DFT results

| Compound | Symmetry | System | experiment | Method | Remark | Result |
|---|---|---|---|---|---|---|
| GeIr | No. 62 | - | - | SCAN | - | DOS within ~0.2 eV of E_F 0.509 states/eV per atom |
| KLaO₆Ta₂ | No. 225 | - | - | r²SCAN | - | DOS within ~0.2 eV of E_F 0.289 states/eV per atom |
| MoNbW₃ | No. 42 | uniaxially strained by +1% along [010] | - | PBEsol | - | DOS within ~0.2 eV of E_F 0.451 states/eV per atom; σ (uniaxial, tension positive) 3.210 GPa |
| AlC₂InV₄ | No. 187 | - | - | N12-SX | - | DOS within ~0.2 eV of E_F 0.438 states/eV per atom |
| CrP₈V | No. 5 | - | - | PBEsol | - | DOS within ~0.2 eV of E_F 0.318 states/eV per atom |
| HfPd | No. 129 | -1.5% (110) biaxial strain | - | optB88-vdW | - | DOS within ~0.2 eV of E_F 0.799 states/eV per atom; Fermi-surface average of v_F 2.795 10⁵ m/s |
| AlCr₃ | No. 223 | - | - | PBEsol | - | DOS within ~0.2 eV of E_F 0.697 states/eV per atom; Voigt–Reuss–Hill shear modulus 130.7 GPa; isotropic Young's modulus in the Voigt–Reuss–Hill (VRH) scheme 328.8 GPa; c11 438.7 GPa; c12 120.7 GPa; c44 114.6 GPa |
| BiPdRh | No. 129 | - | - | PBEsol | - | DOS within ~0.2 eV of E_F 0.532 states/eV per atom |
| HfTi3Bi2P2 | P3m1 | - | - | PBEsol | - | DOS within ~0.2 eV of E_F 0.377 states/eV per atom; Voigt–Reuss–Hill shear modulus 66.95 GPa; isotropic Young's modulus in the Voigt–Reuss–Hill (VRH) scheme 168.4 GPa; c11 178.5 GPa; c12 76.90 GPa; c13 87.29 GPa |
| CuLaO₃ | No. 167 | +0.5% (0001) biaxial strain | - | AM05 | - | DOS within ~0.2 eV of E_F 0.286 states/eV per atom |
| NbPtS2Se2 | Cm | - | - | BEEF-vdW | - | DOS within ~0.2 eV of E_F 0.575 states/eV per atom |
| WIrCo2 | Cmcm | -1.6% biaxial strain in the (010) plane | - | PBEsol | - | DOS within ~0.2 eV of E_F 0.784 states/eV per atom; spin polarization around the Fermi energy 1.53 %; maximum local spin moment 0.237 Bohr magnetons; total energy per atom referenced to zero strain 13.58 meV/atom; avg. in-plane stress (+ = tension) -11.17 GPa |
| Pt₃Rh | No. 59 | - | - | PBEsol+SOC | - | DOS within ~0.2 eV of E_F 1.755 states/eV per atom |
| ZrNiCuIn | F-43m | - | - | PBEsol | - | DOS within ~0.2 eV of E_F 0.426 states/eV per atom; Fermi-surface average of v_F 3.960 10⁵ m/s |
| Ti3SbO2 | P-3m1 | - | - | OFR2 | - | DOS within ~0.2 eV of E_F 0.823 states/eV per atom |
| CeSn | No. 221 | - | - | HSE06 | - | DOS within ~0.2 eV of E_F 1.168 states/eV per atom; spin polarization around the Fermi energy 27.61 %; maximum local spin moment 1.083 Bohr magnetons |
| CaF₆Tc | No. 149 | - | - | GAM | doubtful: the average over energy may be far from the value at the Fermi level itself, and can even change the other way | DOS within ~0.2 eV of E_F 2.026 states/eV per atom |
| CuRhSc₂ | No. 225 | - | - | vdW-DF3-opt1 | - | DOS within ~0.2 eV of E_F 0.650 states/eV per atom; Fermi-surface average of v_F 5.264 10⁵ m/s; Voigt–Reuss–Hill shear modulus 44.03 GPa; isotropic Young's modulus in the Voigt–Reuss–Hill (VRH) scheme 118.2 GPa; c11 171.4 GPa; c12 101.8 GPa |
| Co₂FeSn | No. 123 | - | - | LDA | - | DOS within ~0.2 eV of E_F 1.049 states/eV per atom; Fermi-surface average of v_F 2.200 10⁵ m/s; spin polarization around the Fermi energy -63.13 %; maximum local spin moment 2.667 Bohr magnetons |
| AgCu₃Mo₂Nb₂ | No. 99 | +0.8% (001) biaxial strain | - | AM05 | - | DOS within ~0.2 eV of E_F 0.788 states/eV per atom |
| Ir3Co4 | R3m | - | - | PBEsol | - | DOS within ~0.2 eV of E_F 1.181 states/eV per atom; spin polarization around the Fermi energy -27.59 %; Voigt–Reuss–Hill shear modulus 163.2 GPa; isotropic Young's modulus in the Voigt–Reuss–Hill (VRH) scheme 411.4 GPa; c11 572.6 GPa; c12 185.2 GPa |
| D019 Fe₃Ge | No. 194 | uniaxially strained by -1.2% along [0001] | unstrained Fe3Ge (hexagonal kagome, Mn3Sn type, P63/mmc): ordered moment = 2 μB (for Fe) | r²SCAN | - | DOS within ~0.2 eV of E_F 0.522 states/eV per atom; spin polarization around the Fermi energy -24.50 %; maximum local spin moment 2.623 Bohr magnetons; total energy per atom referenced to zero strain 1.571 meV/atom; σ (uniaxial, tension positive) -3.378 GPa |
| In₂Ir₂PdZnZr₃ | No. 38 | - | - | OFR2 | - | DOS within ~0.2 eV of E_F 0.562 states/eV per atom |
| AuAlTi2O6 | P4/mmm | at 3 GPa | - | OFR2 | doubtful: the average over energy may be far from the value at the Fermi level itself, and can even change the other way | DOS within ~0.2 eV of E_F 0.216 states/eV per atom |